Computed values

BeTa2 (space group No. 140) | revPBE | calculated electronic band gap: 0.0 eV
Ir4ZnAlB4 (110) surface (space group No. 12), 8.5 Å thick | DFT-PBE | calculated electronic band gap: 0.0 eV
ordered Mg0.5Zn0.5O (space group No. 123) | GW (G0W0 from PBE) | calculated electronic band gap: 3.2 eV; vs observed: Mg0.5Zn0.5O (alloy): band gap = 4.5 eV (film, metastable solid solution)
ScCu2GaO4 (11-20) surface (space group No. 164), 6.2 Å thick | DFT (LDA) | calculated electronic band gap: 1.0 eV
ordered Cd0.5Zn0.5Sb2 (110) surface (space group No. 22), 4.6 Å thick | DFT (LDA) | calculated electronic band gap: 0.2 eV
wurtzite AlAs (11-20) surface (space group No. 186), 6.0 Å thick | DFT-r2SCAN | calculated electronic band gap: 1.2 eV; vs observed: bulk AlAs (F-43m): band gap = 2.16 eV
PbMg2IBr5 (space group No. 6) | HSE06@PBE | calculated electronic band gap: 3.6 eV
ordered NaTa0.5Nb0.5O3 (space group No. 146) | DFT-PBE | calculated electronic band gap: 2.7 eV
TiNbO4 (space group No. 8) | revPBE+U | calculated electronic band gap: 0.0 eV
TaTi2Se6 (space group C2/m) | rVV10 | calculated electronic band gap: 0.0 eV
CaZn2As2 (space group P-3m1) | DFT-PBE | calculated electronic band gap: 0.4 eV
LiAg2Ge, (110)-cut slab, approximately 9 Å thick, with Mg on the outermost Ag sites | DFT-PBE | calculated electronic band gap: 0.0 eV
GeSi2N4 (space group No. 11) | PBE0@PBE | calculated electronic band gap: 5.8 eV
diamond cubic Si (space group Fd-3m), (110) surface, 3.8 Å film, hydrogen-capped | rSCAN | calculated electronic band gap: 2.4 eV; vs observed: bulk Si (cubic, Fd-3m): band gap = 1.12 eV (298 K)
AlGa2B3N6 (010) surface (space group No. 8), 4.3 Å thick | SCAN | calculated electronic band gap: 1.0 eV
ordered In0.25Ga0.5Al0.25Sb (11-20) surface (space group No. 156), 4.4 Å thick | DFT (LDA) | calculated electronic band gap: 1.3 eV